Computed values

compound, space group, experiment, theory, calculated band gap [eV]
Be2As2O7, "Pm, no. 6", -, HSE06 hybrid DFT, 4.0
Li2BaSiSe4, "I-42m, no. 121", band gap 2.47 eV (tetragonal), HSE06 hybrid DFT, 2.8
Cu2BeO3, I-4m2, -, HSE06 hybrid DFT, 2.8
NbMoCl8, "C2, no. 5", -, r2SCAN+rVV10, 0.4
Ag3CuF6, "I4/m, no. 87", -, HSE06 hybrid DFT, 1.8
ilmenite MgSnO3, -, "MgSnO3 (phase not stated): optical gap 3.38 eV (film, direct allowed, spray-deposited from 1:1 Mg:Sn solution, annealed at 500 C, Tauc plot)", HSE06 hybrid DFT, 4.6
CaHfN2, "R-3m, no. 166", -, DFT (PBE), 0.5
AgGaB4S8, "P-4, no. 81", -, HSE06 hybrid DFT, 1.3
MgAl2ZrN4, "R3m, no. 160", -, r2SCAN meta-GGA, 1.1
Ag2NiBr6, "R-3, no. 148", -, HSE06 hybrid DFT, 0.0
NaCuMnO4, Imma, -, r2SCAN+U, 0.4
TlV2O5, Pmmn, -, HSE06 hybrid DFT, 1.6
CuInF6, "P42nm, no. 102", -, HSE06 hybrid DFT, 4.0
YMn2B2, "I4/mmm, no. 139", -, r2SCAN meta-GGA, 0.0
hexagonal HgO, "P3121, no. 152", HgO (Pnma): band gap 2.2 eV (at an unstated temperature), r2SCAN+D4, 1.7
TlAgCu2S2, "C2/m, no. 12", -, HSE06 hybrid DFT, 0.9